PBE+D3 predicts that the (100) surface of beta-Ga2O3 (C2/m) (11.9 Å film) has an electron affinity (EA) of 4.84 eV. Measurements on it find an electron affinity of 4 eV (single crystal, (100) face, photoemission spectroscopy).
r2SCAN gives the InGaO<sub>3</sub> (0001) surface (R-3) (t<sub>film</sub> = 19.1 Å) an electron affinity (EA) of 3.92 eV.